Computed values

Experimentally, Cs2NaLaI6 (elpasolite) has a density of 4.2 g/cm³ (approximate value, Ce-doped). DFT-PBE predicts that Cs2NaLaI6 (P2_1/c) has a ρ_calc of 3.98 g/cm³, an E_compound − E_competing phases of -7 meV per atom and a cohesive energy per atom of 2.99 eV per atom. r2SCAN+rVV10 gives BaAgTlC3S2 (P-3m1) a ΔH_f of -0.7 eV per atom. r2SCAN+U gives WI3 (P6_3/mcm) a ρ_calc of 5.72 g/cm³. In the lab, CaTiO3 (Pnma) shows a volume of 11.18 Å³/atom (diffraction). r2SCAN+U predicts that orthorhombic CaTiO3 (Pnma) has a V/N of 11 Å³/atom. DFT-r2SCAN gives ScCuC (Pnma) a V/N of 11 Å³/atom. DFT-r2SCAN gives La3Au3As4 (C2/m) a ρ_calc of 8.38 g/cm³, an E_compound − E_competing phases of 6 meV per atom, a cohesive energy per atom of 4.46 eV per atom and a DOS at the Fermi level of 0.14 per eV per atom. DFT-r2SCAN gives ordered RbNa0.5Li0.5Te (P-4m2) a magnetic moment of 0.0 μB/atom. DFT-r2SCAN predicts that Ca5Rh9Si4 (R-3m) has a ΔH_f of -0.8 eV per atom. In the lab, AgPbSbS3 (P21/c) shows a volume of 23.82 Å³/atom (diffraction). DFT-r2SCAN gives AgPbSbS3 (P2_1/c) a V/N of 25 Å³/atom. DFT-r2SCAN predicts that ordered Sr1.5Ca4.5La3Os (P-6m2) has a V/N of 42 Å³/atom. DFT-r2SCAN predicts that P2SeS2 (P4_32_12) has a ρ_calc of 2.25 g/cm³, an E_compound − E_competing phases of 57 meV per atom and a cohesive energy per atom of 3.16 eV per atom. DD-r2SCANH predicts that AlP3O9 (Pnma) has a DD-r²SCANH direct–fundamental gap difference E_g,dir − E_g of 0.10 eV.